Simulation summary

Within PET-OMAD-S (machine-learned potential), Ga2NSb (P-4m2) is found to have a lowest q = 0 optical phonon frequency ν_opt (minus sign if imaginary) of 93.80 1/cm.
Fe2PtPdNi8 (P2/m) (+3% biaxial strain in the (001) plane) was studied in PBEsol, where its magnetization M equals 0.98 μB/atom.
alpha-SnO (P4/nmm) was studied in PBE+D2, where its D(E) averaged from about 0.2 eV below to about 0.2 eV above EF equals 0.036 states/eV per atom.
Within PBE, A-type Pr2O3 (+1% biaxial strain in the (10-10) plane) is found to have a length of lattice vector c of 6.068 Å, a calculated density of 7.099 g cm⁻³, an average nearest-neighbour interatomic distance of 2.366 Å, a smallest first-neighbour distance of praseodymium of 2.307 Å, a first-shell Pr bond distance (max.) of 2.696 Å and an εzz (z normal to the (10-10) plane) of -1.115 %. In the lab, unstrained Pr2O3 (D5_2 type, P-3m1) shows a = 3.86, c = 6.01 Å. In the lab, unstrained Pr2O3 (hexagonal, P-3m1) shows a density of 7.07 g/cm³.
NbBiCl (R3m) was studied in PBE+D3(BJ) (remark: doubtful), where its D(E) averaged from about 0.2 eV below to about 0.2 eV above EF equals 0.504 states/eV per atom.
Within PBEsol, Mg4GeSnO8 (P2/m) (on the lattice of Mg4HfSnO8) is found to have a static relative permittivity of 13.0.
Within r2SCAN, Ta3VO10 (Amm2) (+1.6% biaxial strain in the (001) plane, other dimensions held) (remark: doubtful) is found to have a conduction-band effective mass of 1.46 m_e.
MnTi2SnO6 (R3) was studied in PBEsol, where its conduction-band effective mass equals 2.33 m_e.
ScZnTlC2 (P-4m2) (at 15 GPa) was studied in PBE (remark: doubtful), where its D(E) averaged from about 0.2 eV below to about 0.2 eV above EF equals 0.091 states/eV per atom.
Within PBE, tetragonal TaRu (-1% biaxial strain in the (110) plane) is found to have a theoretical Eg of 0.00 eV.
HfMn6Sn4Ge2 (P6/mmm) was studied in PET-OMat-S (machine-learned potential) (remark: without LO-TO splitting), where its ω_max(Γ) equals 297 1/cm.
Within r2SCAN, InGaPAs (R3m) is found to have a V/N of 24.3 Å³/atom.
Within CHGNet 0.3.0 (machine-learned potential), ilmenite KSbO3 is found to have a V/N of 16.1 Å³/atom. In experiments on KSbO3 (R-3), the volume is 15.11 Å³/atom (diffraction).
CdZnSSe (P3m1) was studied in GW (G0W0@PBE), where its theoretical Eg equals 1.27 eV. Measurements on Cd0.5Zn0.5S0.5Se0.5 (wurtzite, P63mc) find a band gap of 2.45 eV (film, 300 K, optical transmission).
Within PBEsol, perovskite BaZrS3 (+2% biaxial strain in the (100) plane) (remark: without LO-TO splitting) is found to have an ω_max(Γ) of 358 1/cm.
ordered Ge0.5Si0.5P (P3m1) (at 2 GPa) was studied in rVV10, where its orientationally averaged effective hole mass (harmonic average) equals 0.377 m_e.
Within optB88-vdW, TaPtS4 (P2/m) (at 1 GPa) is found to have a V/N of 19.7 Å³/atom.
Within PBE, SnPbGe2Si16 (Pm) (+3% biaxial strain in the (001) plane) is found to have an E_strain of 19.89 meV/atom and a mean in-plane normal stress in the tension-positive convention of 4.494 GPa.
Within r2SCAN, MnP-type PtSi (+2% biaxial strain in the (001) plane) is found to have a V/N of 15.4 Å³/atom. In the lab, unstrained PtSi (Pnma) shows a volume of 14.79 Å³/atom (diffraction).
Within PBE, NaInS2 (R-3m) (on the lattice of NaBiS2) (remark: doubtful; without LO-TO splitting) is found to have an ω_max(Γ) of 237 1/cm. When NaInS2 (rhombohedral layered, R-3m) is measured, the highest zone-centre phonon is 293 cm⁻¹ (film, 300 K, Raman).
HfRuN2 (P-6m2) was studied in MS2 (remark: doubtful), where its mean Fermi speed equals 2.901 10⁵ m/s.
A 2D sheet of WSSe (+4% uniaxial strain along a shortest lattice vector) was studied in GLLB-SC, where its theoretical Eg equals 1.90 eV.
Within LDA, Nb4CrN5 (R-3m) is found to have a calculated density of 8.296 g cm⁻³, an average nearest-neighbour interatomic distance of 2.133 Å, a lattice parameter a of 3.054 Å, a length of lattice vector c of 36.71 Å and an avg. NN distance at the Cr site (6 neighbors) of 2.048 Å.
MnS (R-3m) was studied in PBEsol, where its lattice parameter a equals 3.572 Å, its length of lattice vector c equals 8.651 Å, its calculated density equals 4.532 g cm⁻³ and its average nearest-neighbour interatomic distance equals 2.517 Å. In the lab, MnS (α, Fm-3m) shows a density of 3.99 g/cm³ (pycnometry).